First-principles data

With r2SCAN+rVV10, we obtain for Co₃NiSiPb (space group #156) (uniaxially strained by -0.5% along [0001]) a density of states within about 0.2 eV of the Fermi level of 0.686 states/eV per atom, a spin polarisation near the Fermi level of -54.38 % and a largest spin moment on one atom of 1.364 μB.

With MACE-MPA-0 (machine-learned potential), we obtain for CoAgInSb (space group #31) an energy of formation of 0.09 eV per atom.

With DFT (PBE), we obtain for Ga₂AlSb₃ (space group #44) (uniaxial strain ∥ [100]: +3%, transverse dimensions constant) (remark: without LO-TO splitting) a top optical phonon of 289 cm⁻¹.

With PW91, we obtain for CaGaAl₂As (space group #156) (uniaxially strained by -2% along [0001]) a density of states within about 0.2 eV of the Fermi level of 0.216 states/eV per atom, an energy relative to the unstrained cell of 2.191 meV/atom and a uniaxial stress, positive in tension of -1.469 GPa.

With revPBE, we obtain for PbGeSi₄N₈ (space group #216) (remark: doubtful: it includes the strain energy of another functional's geometry) an energy of formation of -0.32 eV per atom.

With DFT (PBEsol), we obtain for Sn₂Si₃GeSb₈ (space group #6) a volume of 30.2 Å³ per atom.

Calculations on Ba₁₀InAl₁₀Bi (space group #25) (+2.4% (001) biaxial strain) with r2SCAN meta-GGA yield a longest distance from Bi to its first shell of neighbours of 3.801 Å and a strain normal to the (001) plane of -1.110 %.

With r2SCAN meta-GGA, we obtain for BeCdHgSe₃ (space group #156) an elastic Debye temperature of 191.1 K.

Calculations on NbMo₃S₇Se (space group #156) with PBE+D3(BJ) yield a density of states within about 0.4 eV of the Fermi level of 0.190 states/eV per atom.

Calculations on ordered Mg₀.₂₅Zn₀.₇₅O (space group #156) (+1% biaxial strain in (0001), no Poisson relaxation) with HSE06@PBE yield a calculated band gap of 2.83 eV. Experimentally, Mg0.25Zn0.75O (alloy, wurtzite, P63mc) has a band gap of 3.8 eV (film, 300 K, optical absorption).

Calculations on MgSnGe2Sb4 (space group Cm) with DFT-LDA yield a density of states within about 0.2 eV of the Fermi level of 0.396 states/eV per atom.

Calculations on NbVZn₆ (space group #123) (+3% (001) biaxial strain) with SevenNet-0 (machine-learned potential) yield an energy relative to the unstrained cell of 8.525 meV/atom and a mean in-plane stress, positive in tension of 2.830 GPa.

With DFT-LDA, we obtain for SnPbGe₂ (space group #115) (uniaxially strained by -3% along [001]) (remark: doubtful: it includes the strain energy of another functional's geometry) an energy relative to the unstrained cell of 1.993 meV/atom.

Calculations on MoWNi (space group P3m1) (on the lattice of MoCoNi) with DFT (PBEsol) yield a mean distance to the nearest neighbour of 2.463 Å and a mean distance from the W site to its 12 nearest neighbours of 2.606 Å.

Calculations on D022 NbAl₃ with LAK yield a density of states within about 0.2 eV of the Fermi level of 0.109 states/eV per atom.

Calculations on Mg2ZnO3 (space group P-3m1) (+2% biaxial strain in the (0001) plane) with DFT-LDA yield a hole mass (harmonic mean over directions) of 1.100 m_e, an energy relative to the unstrained cell of 8.632 meV/atom and a mean in-plane stress, positive in tension of 7.408 GPa.